[r²SCAN+SOC] cubic NTa (space group Pm-3m): electronic DOS in a window of about ±0.4 eV centered on the Fermi energy = 0.618 states/eV per atom
[optPBE-vdW] orthorhombic AuIn2Pd (space group Immm): electronic DOS in a window of about ±0.4 eV centered on the Fermi energy = 0.313 states/eV per atom
[r2SCAN] tetragonal FeGdMnSi2 (space group I-4m2) (remark: doubtful): electronic DOS in a window of about ±0.4 eV centered on the Fermi energy = 0.425 states/eV per atom, spin polarization near the Fermi level = 18.91 %, highest Gamma-point phonon wavenumber of the calculated cell = 399.1 cm-1, largest local magnetic moment (spin contribution) = 7.139 Bohr magnetons
[HSE06] tetragonal Ru2Sc3Tl (space group P4/mmm): electronic DOS in a window of about ±0.4 eV centered on the Fermi energy = 0.345 states/eV per atom
[rev-vdW-DF2] tetragonal GeNb4Sc4Sn3 (space group I4mm): electronic DOS in a window of about ±0.4 eV centered on the Fermi energy = 0.809 states/eV per atom
[HISS] monoclinic F8InPd2 (space group C2/m), uniaxially strained by +0.5% along [010]: electronic DOS in a window of about ±0.4 eV centered on the Fermi energy = 0.101 states/eV per atom, E_strain = 0.163 meV per atom, tension-positive uniaxial stress = 0.745 GPa
[PBEsol] rhombohedral AsB4In3P6 (space group R3m): electronic DOS in a window of about ±0.4 eV centered on the Fermi energy = 0.192 states/eV per atom
[r2SCAN] Mg6IrRh2Cu3 (space group C2/m), at 3 GPa: electronic DOS in a window of about ±0.4 eV centered on the Fermi energy = 0.312 states/eV per atom
[HISS] orthorhombic Au3Ni3Pd2 (space group C222): electronic DOS in a window of about ±0.4 eV centered on the Fermi energy = 0.219 states/eV per atom, spin polarization near the Fermi level = -2.55 %, largest local magnetic moment (spin contribution) = 1.020 Bohr magnetons
[r²SCAN+SOC] trigonal N6TaTi5 (space group P-3m1): electronic DOS in a window of about ±0.4 eV centered on the Fermi energy = 0.424 states/eV per atom
[rVV10] trigonal C6Nb5V (space group P-3m1): electronic DOS in a window of about ±0.4 eV centered on the Fermi energy = 0.419 states/eV per atom
[vdW-DF-cx] trigonal GeSn2 (space group P3m1): electronic DOS in a window of about ±0.4 eV centered on the Fermi energy = 0.151 states/eV per atom
[r²SCAN+rVV10] trigonal Mo2SSe7Ti2 (space group P3m1): electronic DOS in a window of about ±0.4 eV centered on the Fermi energy = 0.256 states/eV per atom
[r2SCAN] cubic GeP2 (space group Pa-3), pressure: 4 GPa: electronic DOS in a window of about ±0.4 eV centered on the Fermi energy = 0.201 states/eV per atom
[LDA] orthorhombic MoS2Se6Ti2W (space group Pmm2), biaxially strained by -1% in the (010) plane: electronic DOS in a window of about ±0.4 eV centered on the Fermi energy = 0.584 states/eV per atom
[HSE06] monoclinic Nb3Ru (space group C2/m): electronic DOS in a window of about ±0.4 eV centered on the Fermi energy = 0.466 states/eV per atom
[PBEsol] orthorhombic N2Ti3Zr (space group Imma): electronic DOS in a window of about ±0.4 eV centered on the Fermi energy = 0.533 states/eV per atom, VRH shear modulus G = 114.3 GPa, Young's modulus (Voigt–Reuss–Hill average) = 289.4 GPa, Poisson's ratio (Voigt–Reuss–Hill average) = 0.266, vL (polycrystal) = 7.999 km/s, polycrystalline transverse sound velocity = 4.514 km/s
[SOGGA] monoclinic Cd3Hf2In6La (space group C2/m), in the unit cell of LaHf2Zn3In6: electronic DOS in a window of about ±0.4 eV centered on the Fermi energy = 0.331 states/eV per atom
[BEEF-vdW] TiAsSe (space group C2/m): electronic DOS in a window of about ±0.4 eV centered on the Fermi energy = 0.245 states/eV per atom
[r2SCAN] Y6Mg2AlIn3 (space group I4mm), on the lattice of Y6Zn2AlIn3: electronic DOS in a window of about ±0.4 eV centered on the Fermi energy = 0.568 states/eV per atom
[PBEsol+SOC] monoclinic Au4Cr (space group C2/m): electronic DOS in a window of about ±0.4 eV centered on the Fermi energy = 0.493 states/eV per atom, largest local magnetic moment (spin contribution) = 3.416 Bohr magnetons, highest atom-resolved orbital moment mL in absolute value = 0.027 Bohr magnetons [experimental value: Au4Cr (Au4X structure, I4/m): ordered moment 3.2 μB (for Cr, literature magnetic measurement)]
[PBEsol] tetragonal Ca2GeRu4Si3Sr2 (space group I4mm): electronic DOS in a window of about ±0.4 eV centered on the Fermi energy = 0.449 states/eV per atom, VRH shear modulus G = 39.76 GPa, Young's modulus (Voigt–Reuss–Hill average) = 96.60 GPa, highest Gamma-point phonon wavenumber of the calculated cell = 383.2 cm-1, ΔE_mix vs. P4mm SrCaRu2Ge2 and P4mm SrCaRu2Si2 = -3.265 meV per atom, Poisson's ratio (Voigt–Reuss–Hill average) = 0.215
[MS1] cubic In3PtSn8 (space group Pm-3m) (remark: doubtful): electronic DOS in a window of about ±0.4 eV centered on the Fermi energy = 0.369 states/eV per atom
[rVV10+SOC] monoclinic AuMoSe4 (space group P2/m): electronic DOS in a window of about ±0.4 eV centered on the Fermi energy = 0.511 states/eV per atom
[vdW-DF-cx] tetragonal Cu4ScTiZr6 (space group I4mm), biaxially strained by +2.4% in the (001) plane: electronic DOS in a window of about ±0.4 eV centered on the Fermi energy = 0.814 states/eV per atom
[r2SCAN] monoclinic AuCa4Cu3Ga2 (space group Cm): electronic DOS in a window of about ±0.4 eV centered on the Fermi energy = 0.466 states/eV per atom, highest Gamma-point phonon wavenumber of the calculated cell = 211.5 cm-1, ΔE_mix vs. Immm Ca2Cu2Ga and Immm Ca2Au2Ga = -8.794 meV per atom
[AM05] triclinic GePt10Sn (space group P-1): electronic DOS in a window of about ±0.4 eV centered on the Fermi energy = 0.825 states/eV per atom
[HISS] orthorhombic Au3Cu3Hf3Ti2Zr (space group Cmm2), uniaxial strain ∥ [001]: +2.4%, transverse dimensions constant: electronic DOS in a window of about ±0.4 eV centered on the Fermi energy = 0.415 states/eV per atom, E_strain = 6.440 meV per atom, tension-positive uniaxial stress = 4.716 GPa
[LDA] tetragonal AgCa3CuMg (space group I4/mmm): electronic DOS in a window of about ±0.4 eV centered on the Fermi energy = 0.739 states/eV per atom
[HSE06] SrMg2In3Pd2 (space group Cm): electronic DOS in a window of about ±0.4 eV centered on the Fermi energy = 0.369 states/eV per atom, ΔE_mix vs. Immm SrMg5Pd2 and Immm SrIn5Pd2 = -66.73 meV per atom
[GAM] monoclinic CrPtRh2 (space group C2/m) (remark: doubtful): electronic DOS in a window of about ±0.4 eV centered on the Fermi energy = 1.333 states/eV per atom, spin polarization near the Fermi level = 34.71 %, largest local magnetic moment (spin contribution) = 2.884 Bohr magnetons
[LDA (VWN)] orthorhombic Co2Ni3RhZn6 (space group Immm): electronic DOS in a window of about ±0.4 eV centered on the Fermi energy = 0.741 states/eV per atom